{"compound": "rhombohedral CaGeTe₂", "space_group": "R3̄m", "method": "PET-OMat-S (machine-learned potential)", "softest optical mode frequency at q = 0 (negative if unstable) [cm-1]": 59.20}
{"compound": "cubic AlCuNiTi", "space_group": "F4̄3m", "method": "DFT (LDA)", "density of states N(E) averaged over approximately EF ± 0.2 eV [states/eV per atom]": 0.496, "Fermi-surface average of vF [10⁵ m/s]": 3.226}
{"compound": "monoclinic Na₂CsGd₃S₆", "space_group": "C2/m", "method": "DFT-PBEsol", "average Cs-site bond length (6 nearest neighbors) [angstrom]": 3.214}
{"compound": "trigonal ordered ZrTe₁.₇₅Se₀.₂₅", "space_group": "P3m1", "method": "DFT (LDA)", "remark": "doubtful: it includes the strain energy of another functional's geometry", "E_mix (ref. ZrTe₂ and ZrSe₂, both P3̄m1) [meV per atom]": 5.085}
{"compound": "Ba2FeAg", "space_group": "R3m", "method": "DFT-PBEsol", "E_form [eV per atom]": 0.25}
{"compound": "Hg2Zn4S3Se3", "space_group": "P3m1", "system": "+2% uniaxial strain along [0001]", "method": "PET-OMAD-S (machine-learned potential)", "softest optical mode frequency at q = 0 (negative if unstable) [cm-1]": 22.44}
{"compound": "monoclinic InSb₃STe₂Se₃", "space_group": "Cm", "method": "PET-OMAD-S+D3(BJ) (machine-learned potential)", "bulk modulus [GPa]": 51}
{"compound": "orthorhombic Ge₂Si", "space_group": "Imm2", "method": "PET-OMAD-S (machine-learned potential)", "average lattice thermal conductivity at 300 K [W/mK]": 44.86, "average lattice thermal conductivity of the isotopically pure crystal at 300 K [W/mK]": 50.50}
{"compound": "orthorhombic Ni₅Ag", "space_group": "Pmmm", "method": "MACE-MPA-0 (machine-learned potential)", "average volume per atom [Å³ per atom]": 12.1}
{"compound": "tetragonal Hf₂SiAsTe₂", "space_group": "P4̄m2", "method": "DFT-r2SCAN", "density of states N(E) averaged over approximately EF ± 0.4 eV [states/eV per atom]": 0.223}
{"compound": "triclinic VKOBr₃Cl", "space_group": "P1", "system": "ε_biax = +1.5% in the (001) plane", "method": "DFT-r2SCAN", "remark": "without LO-TO splitting", "highest phonon wavenumber at q = 0 (without LO–TO splitting) [cm-1]": 1022}
{"compound": "hexagonal ZnO", "space_group": "P6₃mc", "system": "ε_biax = +1% in the (112̄0) plane", "experimental value": "unstrained ZnO (phase not stated): band gap 3.37 eV (intrinsic ZnO)", "method": "DFT-HSE06", "computed band-gap energy [eV]": 2.35}
{"compound": "Se", "space_group": "P3121", "experimental value": "highest zone-centre phonon 236 cm⁻¹ (chain-structured selenium, powder, Raman spectroscopy)", "method": "rev-vdW-DF2", "remark": "without LO-TO splitting", "highest phonon wavenumber at q = 0 (without LO–TO splitting) [cm-1]": 197}
{"compound": "hexagonal Ga₂Ru₃Sr", "space_group": "P6/mmm", "method": "DFT-PBEsol", "softest optical mode frequency at q = 0 (negative if unstable) [cm-1]": -95.67}
{"compound": "tetragonal Al₂AgLi", "space_group": "P4/mmm", "system": "using the PdAgAl₂ cell parameters", "method": "v2-sregTM", "computed band-gap energy [eV]": 0.00}
{"compound": "tetragonal MgCdSSe", "space_group": "P4̄m2", "method": "DFT-PBEsol", "E_form [eV per atom]": -0.96}
{"compound": "rhombohedral ZrLaN₂", "space_group": "R3̄m", "method": "MS0", "computed band-gap energy [eV]": 0.00}
{"compound": "orthorhombic BrCl", "space_group": "Cmcm", "system": "(100)-plane biaxial strain: +1%, cell clamped out of plane", "method": "HSE06+BSE", "binding energy of the first direct exciton [eV]": 1.656, "lowest dipole-allowed exciton energy [eV]": 2.603}
{"compound": "orthorhombic YOI", "space_group": "Pmmn", "method": "rVV10", "remark": "without LO-TO splitting", "highest phonon wavenumber at q = 0 (without LO–TO splitting) [cm-1]": 497}
{"compound": "orthorhombic InAlBaSe₂Te₂", "space_group": "Ama2", "method": "DFT-r2SCAN", "me* [m0]": 0.45}
{"compound": "tetragonal ZnZr₂Ge", "space_group": "P4/mmm", "method": "DFT-r2SCAN", "average volume per atom [Å³ per atom]": 18.5}
{"compound": "tetragonal Ag₃Zr₂", "space_group": "P4/nmm", "method": "DFT-r2SCAN", "lattice parameter a [angstrom]": 3.515, "lattice constant c [angstrom]": 15.64, "density ρ [g/cm³]": 8.700, "mean nearest-neighbor separation [angstrom]": 2.897, "shortest Ag–neighbor distance in the first coordination shell [angstrom]": 2.853, "first-shell Ag bond distance (max.) [angstrom]": 3.515}
{"compound": "trigonal Pt₂Zr₂Se₇Te", "space_group": "P3m1", "method": "r²SCAN+D3(BJ)", "computed band-gap energy [eV]": 0.00}
{"compound": "w-BN", "system": "[112̄0] axis strained uniaxially by -1.5%", "experimental value": "unstrained BN (hexagonal, P63/mmc): band gap 6.4 eV (approximate)", "method": "DD-r²SCANH", "computed band-gap energy [eV]": 7.24}